DFT results

compound & symmetry & case & theory & remark & result & measured \\
\hline
AlBN$_{2}$ & Pm, monoclinic & applied [010]–[100] shear of +1.8% & HSE06@PBE & - & calculated direct band gap 4.465 eV & - \\
diamond-cubic germanium & - & pressure: 2 GPa & LDA & - & density of states N(E) averaged over approximately E$_{F}$ ± 0.2 eV 0.016 states/eV per atom & - \\
tetragonal cesium superoxide & - & - & PBEsol & - & crystallographic density D$_{x}$ 4.102 g/cm3; mean nearest-neighbor separation 1.860 Å; a-axis length 4.323 Å; cell parameter along the c axis 7.143 Å; average Cs-site bond length (10 nearest neighbors) 3.084 Å & density 3.77 g/cm³ (292 K, pycnometry in toluene), a = 6.25 Å (C11, CaC2 type, face-centred tetragonal cell) \\
rutile ZnF2 & P42/mnm & - & PBEsol & without LO-TO splitting & highest optical phonon frequency at Γ 507 1/cm & highest zone-centre phonon 522 cm⁻¹ (polarized Raman scattering at room temperature) \\
Al3GaSb4 & P-43m & - & PBEsol & - & volume 29.2 A^3/atom & - \\
W$_{2}$PdB$_{2}$ (tungsten palladium boride) & Immm, orthorhombic & - & r2SCAN & - & volume 11.3 A^3/atom & - \\
CsK2Bi & Fm-3m & - & PET-MAD-S 1.6+D3(BJ) (machine-learned potential) & - & volume 40.1 A^3/atom & - \\
zincblende beryllium sulfide & F-43m, cubic & - & PBEsol & - & calculated energy gap 2.91 eV & band gap 5.5 eV \\
Sb$_{2}$GaP$_{2}$As & I-4m2, tetragonal & - & PBEsol & - & volume 25.5 A^3/atom & - \\
L12 HfRh$_{3}$ & - & - & PET-OMAD-S (machine-learned potential) & - & speed of sound (longitudinal, polycrystalline) 5.170 km/s; transverse wave speed c$_{T}$ in a polycrystalline solid 2.813 km/s; θ$_{D}$ from the mean sound velocity 381.2 K & Debye temperature 400 K (calorimetric, annealed 3 h at 1700 C) \\
SnSi$_{5}$ (tin silicide) & I-4m2, tetragonal & - & LAK & - & m$_{h}$* (harmonic average over directions) 0.206 m₀ & - \\
B1 rubidium bromide & - & - & PBE & - & volume 43.1 A^3/atom & volume 40.65 Å³/atom (diffraction) \\
pyrite iron disulfide & Pa-3, cubic & pressure: 15 GPa & HSE06 & - & calculated direct band gap 1.745 eV & - \\
HfZr2TiN4 & P4/mmm & - & r2SCAN & - & c$_{33}$ 587.7 GPa; c$_{44}$ 134.6 GPa; Hill-averaged Poisson ratio 0.242; speed of sound (longitudinal, polycrystalline) 7.665 km/s; transverse wave speed c$_{T}$ in a polycrystalline solid 4.470 km/s; θ$_{D}$ from the mean sound velocity 655.8 K & - \\
D022-TiGa$_{3}$ & I4/mmm, tetragonal & - & optB88-vdW & - & density of states N(E) averaged over approximately E$_{F}$ ± 0.2 eV 0.378 states/eV per atom; Fermi-surface average of v$_{F}$ 5.420 10⁵ m/s & - \\
HfZrCO & P3m1 & - & SevenNet-l3i5 (machine-learned potential) & - & c$_{44}$ 41.34 GPa; Hill-averaged Poisson ratio 0.362; speed of sound (longitudinal, polycrystalline) 5.491 km/s; transverse wave speed c$_{T}$ in a polycrystalline solid 2.555 km/s; θ$_{D}$ from the mean sound velocity 366.7 K & - \\
rutile iridium oxide & - & (001) plane strained biaxially by +0.8% & LDA & - & volume 10.4 A^3/atom & unstrained IrO2 (P42/mnm): volume 10.68 Å³/atom (diffraction) \\
K$_{2}$CdCl$_{4}$ (potassium cadmium chloride) & I4/mmm, tetragonal & - & r2SCAN & - & crystallographic density D$_{x}$ 2.623 g/cm3; mean nearest-neighbor separation 2.726 Å; a-axis length 5.194 Å; cell parameter along the c axis 15.60 Å; average K-site bond length (9 nearest neighbors) 3.482 Å & - \\
zinc-blende GaN & F-43m & - & PBEsol & - & κ$_{l}$,avg (300 K) 206.0 W/m-K; orientation-averaged phonon thermal conductivity at 300 K for isotopically pure material 287.3 W/m-K & GaN (P63mc): thermal conductivity 2.3 W/(cm K) (bulk) \\
ScInAl2N4 & P4mm & - & PBEsol & doubtful & ε$_{s}$ 336.8 & - \\
AlB2-type yttrium diboride & P6/mmm, hexagonal & (0001) plane strained biaxially by -3.6% & PBEsol & - & calculated energy gap 0.00 eV & unstrained YB2 (P6/mmm): band gap 0 eV (metallic, no gap) \\
zincblende zinc selenide & F-43m, cubic & ε_[001] = +2%, uniaxial & PBEsol & - & crystallographic density D$_{x}$ 5.323 g/cm3; mean nearest-neighbor separation 2.446 Å; d$_{min}$(Zn–first shell) 2.446 Å; maximum first-shell Zn–neighbour separation r$_{max}$ 2.446 Å; mean strain normal to the load axis -0.732 % & unstrained ZnSe (zincblende, F-43m): density 5.27 g/cm³ \\
titanium & Fm-3m, cubic & (111) plane strained biaxially by +0.8% & optB86b-vdW & - & volume 17.0 A^3/atom & unstrained Ti (P63/mmc): volume 17.64 Å³/atom (diffraction) \\
LiAlSi (lithium aluminum silicide) & P4/nmm, tetragonal & - & PBE+D3(BJ) & - & volume 16.8 A^3/atom & LiAlSi (F-43m): volume 17.38 Å³/atom (diffraction) \\
zinc-blende InP & F-43m & -1.5% biaxial strain in the (001) plane & Vashishta (force field) & - & total energy per atom referenced to zero strain 3.472 meV/atom; average in-plane stress (tensile positive) -1.485 GPa & - \\
Sr3CaF8 & Pm-3m & - & LDA & - & calculated energy gap 6.90 eV & - \\
KYS$_{2}$ (potassium yttrium sulfide) & R-3m, rhombohedral & - & PBEsol & - & effective mass of electrons 0.54 m₀ & - \\
2H-silicon carbide & - & ε_[0001] = -1.2%, uniaxial & revPBE & - & volume 10.6 A^3/atom & unstrained SiC (P63mc): volume 10.34 Å³/atom (diffraction) \\
rhombohedral BaTiO3 & R3m & +0.5% biaxial strain in the (0001) plane & GW (G₀W₀@LDA) & - & calculated direct band gap 4.378 eV & unstrained BaTiO3 (P4mm): smallest direct gap 3.05 eV (298 K, optical absorption) \\
zinc-blende GaAs & F-43m & +2.4% uniaxial strain along [110] & GW (G₀W₀@PBE) & - & calculated direct band gap 0.919 eV & unstrained GaAs (F-43m): band gap 1.42 eV (300 K, bulk) \\
fluorite-type strontium chloride & - & pressure: 3 GPa & HSE06@PBE & - & calculated direct band gap 6.788 eV & SrCl2 (Fm-3m) at ambient pressure: band gap 7.5 eV \\
hexagonal vanadium diboride & - & - & PBEsol & - & bulk modulus B 300 GPa & bulk modulus 262 GPa (high-pressure X-ray diffraction) \\